ScGe2SbTe5 (P3m1), +1.5% shear strain between [1-100] and [0001] by rVV10 -> direction-averaged hole mass mh (harmonic mean) 0.161 m0, energy difference ΔE with respect to the unstrained lattice 0.581 meV/atom, shear stress τ 0.408 GPa
cubic AlNb6P (Pm-3) by PET-OMAD-S (machine-learned potential) -> bulk elastic modulus 155 GPa
Y3ScIn2N6 (Pmmm), +1% biaxial strain in the (001) plane by PET-OMAD-S (machine-learned potential) -> volume per atom 13.5 Å^3/atom
tetragonal AuTa (P4/mmm) by CHGNet 0.3.0 (machine-learned potential) -> bulk elastic modulus 182 GPa
tetragonal ordered Cd0.5Zn0.5C2N2S2 (I-4) by GGA-PBE -> direction-averaged hole mass mh (harmonic mean) 4.445 m0
orthorhombic AsIn3P2 (C222_1) by GFN1-xTB (tight binding) -> bulk elastic modulus 62 GPa
Eu2ZnSe3 (I4/mmm) by GGA-PBE -> cell parameter a 4.171 Å, lattice constant c 18.43 Å, crystal density 6.281 g/cc, avg. NN distance rNN 2.951 Å
tetragonal Al2CoTi (I4/mmm) by GGA-PBE -> ΔEf -0.30 eV atom⁻¹
monoclinic AgCu2Pt (P2/m), +1% biaxial strain in the (001) plane by SevenNet-0 (machine-learned potential) -> energy difference ΔE with respect to the unstrained lattice 2.298 meV/atom, ⟨σ∥⟩ (tension positive) 2.466 GPa
monoclinic InO7ScSi2 (C2) by SevenNet-l3i5 (machine-learned potential) -> bulk elastic modulus 153 GPa
Li2GaAlO4 (C2/m), +1.5% biaxial strain in the (010) plane by GGA-PBEsol -> cell parameter a 9.830 Å, b-axis lattice constant 2.843 Å, lattice constant c 5.038 Å, crystal density 4.178 g/cc, avg. NN distance rNN 1.991 Å, shortest Li–neighbor distance in the first coordination shell 2.117 Å
Al2O3 (Pna21), +2% biaxial strain in the (001) plane by HSE -> computed minimum vertical band gap 6.597 eV [experiment: unstrained Al2O3 (R-3c): band gap 8.8 eV]
InGa2Sb3 (P3m1) by PET-OMAD-S (machine-learned potential) -> elastic stiffness constant C44 19.38 GPa
monoclinic O8ScTa2Y (P2) by MACE-MPA-0 (machine-learned potential) -> bulk elastic modulus 145 GPa
hexagonal AgCo2Cu (P-6m2) by EAM (force field) -> elastic stiffness constant C44 41.31 GPa, ν_VRH 0.357, polycrystalline longitudinal elastic wave velocity vl 4.655 km s⁻¹, transverse sound velocity vt of the polycrystalline aggregate 2.194 km s⁻¹, θD from elastic constants 312.4 K
PdNi (Pmmn), spins alternating (110) planes by GGA-PBE -> net spin moment 0.00 μB/atom